1. Mn-Ti-Nb-Au compound MnTiNbAu [P4mm, no. 99]: PBEsol c12 140.2 GPa, c13 115.1 GPa, c33 244.6 GPa, c44 76.53 GPa, maximum atom-resolved spin moment 2.606 μB, Poisson's ratio (Voigt–Reuss–Hill average) 0.322
2. V2WMo [Fm-3m]: r2SCAN mean density of states in a window of roughly ±0.2 eV centred on E_F 0.773 states/eV per atom, average v_F 5.908 10⁵ m/s
3. CaHfSb (calcium hafnium antimonide) [P4/nmm, no. 129]: AM05+SOC ΔH_f -0.68 eV per atom
4. PdAgN₂ (palladium silver nitride) [R3̄m, no. 166]: HSE06 ΔH_f 1.26 eV per atom
5. Ru₃CN₂ [Amm2, no. 38]: LAK mean density of states in a window of roughly ±0.2 eV centred on E_F 0.565 states/eV per atom
6. In₄GeS₃ [I4/mmm, no. 139]: PBEsol (remark: without LO-TO splitting) highest Γ-point phonon frequency 211 cm^-1
7. cubic BAs [F4̄3m, no. 216], uniaxially strained by +0.8% along [110]: PET-OMat-S (machine-learned potential) elastic strain energy 0.650 meV per atom, uniaxial tensile stress (negative in compression) 2.017 GPa
8. HfSiO4 [I41/amd], at 15 GPa: PBEsol mean atomic volume 10.1 Å^3/atom [expt.: HfSiO4 (I41/amd) at ambient pressure: volume 10.73 Å³/atom (diffraction)]
9. HfPtSi [F-43m]: PET-MAD-S 1.6 (machine-learned potential) G_VRH 67.31 GPa, Young's modulus (Voigt–Reuss–Hill average) 178.9 GPa, c11 245.4 GPa, c12 138.2 GPa, c44 78.38 GPa, Poisson's ratio (Voigt–Reuss–Hill average) 0.329
10. Mg₄BeSe₂Te₃ [Imm2, no. 44]: PBEsol K_0 44 GPa
11. BTaO4 [F-43m]: HSE06 calculated density 3.898 g/cm³, mean nearest-neighbour distance 1.518 Å, cell parameter a 7.582 Å, mean distance d_avg of the 4 nearest atoms from the Ta site 1.827 Å [expt.: BTaO4 (behierite, I41/amd): density 7.86 g/cm³]
12. ordered In₀.₅Ga₀.₂₅Al₀.₂₅S [I4̄, no. 82]: PBEsol calculated band-gap energy 1.21 eV
13. LiFeF₄ (lithium iron fluoride) [I4̄, no. 82]: PBEsol mean atomic volume 25.0 Å^3/atom
14. L12 VRh₃, uniaxially strained by -1.2% along [001]: LDA (remark: without LO-TO splitting) highest Γ-point phonon frequency 244 cm^-1
15. Hf-Rh-Cu compound Hf₂RhCu₃ [P4mm, no. 99], pressurized to 16 GPa: r2SCAN lowest ω_opt(Γ) (< 0 if imaginary) 87.53 cm^-1
16. Sc₂Ni₂Ge (scandium nickel germanide) [Immm, no. 71]: PET-OMat-S (machine-learned potential) ΔH_f -0.66 eV per atom
17. ordered In₀.₅Al₀.₅MoO₄ [P3̄m1, no. 164]: PBEsol (remark: without LO-TO splitting) highest Γ-point phonon frequency 992 cm^-1
18. Br₄I₃Cl [Imm2, no. 44]: HSE06+D3(BJ) (remark: doubtful: it relaxed to a cell whose proportions differ from the given one's by over 8%) electron effective mass 0.80 m_e
19. ordered In₁.₅Al₀.₅NAs [C2, no. 5]: HSEsol+SOC mean atomic volume 18.9 Å^3/atom
20. Ti-Mo compound TiMo₃ [Immm, no. 71]: PBEsol ΔH_f -0.15 eV per atom
21. Hf-Zr-Mo-Rh compound HfZrMoRh [P4mm, no. 99]: HSE06 (remark: without LO-TO splitting) highest Γ-point phonon frequency 219 cm^-1
22. WFe₃Si₂ (tungsten iron silicide) [P4/mmm, no. 123]: PBEsol (remark: without LO-TO splitting) highest Γ-point phonon frequency 450 cm^-1
23. CaInAlGe₂ (calcium indium aluminum germanide) [P3m1, no. 156], cell parameters taken from SrInAlGe₂: HSE06 lowest ω_opt(Γ) (< 0 if imaginary) 57.92 cm^-1
24. YAlO3 [P3m1]: LDA electron effective mass 0.39 m_e
25. FrLaO₂ (francium lanthanum oxide) [P6₃/mmc, no. 194]: PET-MAD-S 1.6 (machine-learned potential) K_0 75 GPa
26. Rb₄H₃Cl [Pm3̄m, no. 221]: r2SCAN ΔH_f -0.72 eV per atom
27. CsZnAs (cesium zinc arsenide) [Cmcm, no. 63]: r2SCAN calculated band-gap energy 0.76 eV
28. hcp Ag [P6₃/mmc, no. 194]: HSE06 mean density of states in a window of roughly ±0.4 eV centred on E_F 0.258 states/eV per atom, highest phonon frequency at q = 0 for the cell used in the calculation 160.1 cm^-1
29. ordered In₀.₂₅Ga₀.₇₅P₀.₇₅Sb₀.₂₅ [P3m1, no. 156]: SevenNet-0 (machine-learned potential) ΔH_f -0.26 eV per atom
30. Cu2Sb-type MnAlGe [P4/nmm], +2% biaxial strain in the (110) plane, other dimensions held: PBEsol+DMFT largest long-lived d-shell local moment in the paramagnetic state 2.298 μB, max. d-shell μ_inst 2.813 μB
31. Zn-Cu compound Zn₂Cu [P4/nmm, no. 129], -3.6% equibiaxial strain in (001), other strain components zero: HISS lowest ω_opt(Γ) (< 0 if imaginary) 97.32 cm^-1
32. Ti₃Sb (titanium antimonide) [Pm3̄m, no. 221]: HSE06 calculated band-gap energy 0.00 eV [expt.: Ti3Sb (Pm-3n): band gap 0 eV (a metal, no gap)]